Calculated properties

hexagonal CuAg (P6/mmm, #191) was studied in PET-OMat-S (machine-learned potential), where its atomic volume equals 17.0 Å³/atom. tetragonal KRbLiVTe4 (I-4, #82) was studied in DFT-LDA, where its atomic volume equals 33.9 Å³/atom. Within BEEF-vdW, orthorhombic Ba2Cu3Ga (Pmm2, #25) is found to have an atomic volume of 26.7 Å³/atom. monoclinic TaTi2Mo3Al2 (C2, #5) was studied in r2SCAN+D3(BJ)-ATM, where its atomic volume equals 15.7 Å³/atom. Within mBEEF, hexagonal Cu2SbTe (P-6m2, #187) is found to have an atomic volume of 19.3 Å³/atom. trigonal HgAlSBr (P3m1, #156) was studied in DFT (PBEsol), where its atomic volume equals 26.8 Å³/atom. hexagonal LiICl2 (P63/mmc, #194) was studied in rMS-RPBEl, where its atomic volume equals 30.8 Å³/atom. cubic ordered Mg0.5Zn0.5Pt3 (Fm-3m, #225) was studied in hybrid DFT (HSE06), where its atomic volume equals 14.9 Å³/atom. Within SG4, tetragonal ordered Sc0.625Al0.375N (P4mm, #99) is found to have an atomic volume of 10.2 Å³/atom. Within mBEEF, orthorhombic In2Al2P3As (Cmm2, #35) is found to have an atomic volume of 23.5 Å³/atom. Within DFT (r2SCAN), Li2SnO3 (Cmmm) (+2.4% uniaxial strain along [100]) is found to have an atomic volume of 10.5 Å³/atom. Within DFT (PBEsol), monoclinic Ir2CoNi (C2/m, #12) (+1.5% strain applied along the [100] axis) is found to have an atomic volume of 12.6 Å³/atom. Within DFT (PBEsol), trigonal CdZn5Te6 (P3m1, #156) is found to have an atomic volume of 28.9 Å³/atom. rhombohedral RbSr2O6I (R-3, #148) was studied in DFT (r2SCAN), where its atomic volume equals 16.5 Å³/atom. Within GFN1-xTB (tight binding), orthorhombic ordered Si0.5Sn0.5 (Pmma, #51) is found to have an atomic volume of 26.9 Å³/atom. In experiments on unstrained Nb3Au2 (I4/mmm), the volume is 17.34 Å³/atom (diffraction). Nb3Au2 (I4/mmm) (-1.5% uniaxial strain along [100]) was studied in PET-OMat-S (machine-learned potential), where its atomic volume equals 18.0 Å³/atom.